DFT results

With r2SCAN meta-GGA, we obtain for G-phase Sc6Ni16Ge7 (remark: the magnetic order is undecided) a highest magnetic moment on any atom of 0.04 μ_B, a magnetisation μ_0M of 0.03 T, an absolute spin polarisation at the Fermi level of 1 % and a magnetic energy difference ΔE = E_other − E_FM (lowest-energy other order) of 3 meV per magnetic atom.
Calculations on Cu2Mg3(AsO4)3 (C2/c, No. 15) with r²SCAN+rVV10 (remark: the magnetic order is undecided) yield a highest magnetic moment on any atom of 0.68 μ_B, a magnetisation μ_0M of 0.00 T and a magnetic energy difference ΔE = E_other − E_FM (lowest-energy other order) of -1 meV per magnetic atom.
With r2SCAN meta-GGA, we obtain for Fe10AlB3 (Fm-3m, No. 225) a highest magnetic moment on any atom of 2.58 μ_B, a magnetisation μ_0M of 1.815 T, an absolute spin polarisation at the Fermi level of 30 % and a magnetic energy difference ΔE = E_other − E_FM (lowest-energy other order) of 181 meV per magnetic atom.
Calculations on TiFe6Ge6 (P6/mmm, No. 191) with r2SCAN meta-GGA yield a highest magnetic moment on any atom of 2.51 μ_B, a magnetisation μ_0M of 0.00 T, an absolute spin polarisation at the Fermi level of 0.00 % and a magnetic energy difference ΔE = E_other − E_FM (lowest-energy other order) of -31 meV per magnetic atom. In the lab, it shows an ordered moment of 1.68 μB (for Fe, 2 K, powder neutron diffraction).
Calculations on Zr5VC3 (C2/m) with r2SCAN meta-GGA yield a highest magnetic moment on any atom of 0.98 μ_B, a magnetisation μ_0M of 0.00 T, an absolute spin polarisation at the Fermi level of 0.00 % and a magnetic energy difference ΔE = E_other − E_FM (lowest-energy other order) of -39 meV per magnetic atom.
With r2SCAN meta-GGA, we obtain for Mn3Fe3Ga2 (P-4m2, No. 115) a highest magnetic moment on any atom of 3.55 μ_B, a magnetisation μ_0M of 0.82 T, an absolute spin polarisation at the Fermi level of 32 % and a magnetic energy difference ΔE = E_other − E_FM (lowest-energy other order) of -39 meV per magnetic atom.
With r²SCAN+rVV10, we obtain for Ti5Te4 (I4/m, No. 87) a highest magnetic moment on any atom of 1.07 μ_B, a magnetisation μ_0M of 0.00 T, an absolute spin polarisation at the Fermi level of 0.00 % and a magnetic energy difference ΔE = E_other − E_FM (lowest-energy other order) of -27 meV per magnetic atom.
With r2SCAN meta-GGA, we obtain for Mn2Fe3Al4 (P-3m1, No. 164) a highest magnetic moment on any atom of 3.29 μ_B, a magnetisation μ_0M of 1.33 T, an absolute spin polarisation at the Fermi level of 31 % and a magnetic energy difference ΔE = E_other − E_FM (lowest-energy other order) of 73 meV per magnetic atom.